First-principles data

1. intermetallic Ta$_2$Al [#69]: N12 computed band gap 0.00 eV; vs observed: Ta2Al (P42/mnm): band gap 0 eV (metallic, no gap)
2. magnesium zinc oxide MgZn$_2$O$_3$ [#156]: rSCAN computed smallest valence-to-conduction band gap at the same k-point 1.793 eV; vs observed: MgZn2O3 (alloy, P63mc): band gap 3.99 eV (film, optical transmission)
3. In4PAs2Sb [R3m]: PBEsol Hill shear modulus 24.12 GPa, E$_{VRH}$ 62.90 GPa, elastic modulus C$_{11}$ 89.31 GPa, elastic modulus C$_{12}$ 38.70 GPa, elastic modulus C$_{13}$ 31.39 GPa, elastic modulus C$_{33}$ 99.45 GPa
4. Pb$_5$C$_4$Ge [#119]: PBEsol average volume per atom 20.8 Å³ per atom
5. ordered PbSe$_{0.5}$Te$_{0.5}$ [#59]: HSE06 ΔH$_f$ -0.49 eV per atom
6. Cs2BaMgI2Br4 [I4/mmm]: PBEsol (remark: without LO-TO splitting) highest Γ-point phonon frequency 241 1/cm
7. AlInZnSe$_2$S$_2$ [#5]: r²SCAN average volume per atom 24.3 Å³ per atom
8. Zn2C [P63/mmc]: HSE06 computed band gap 0.00 eV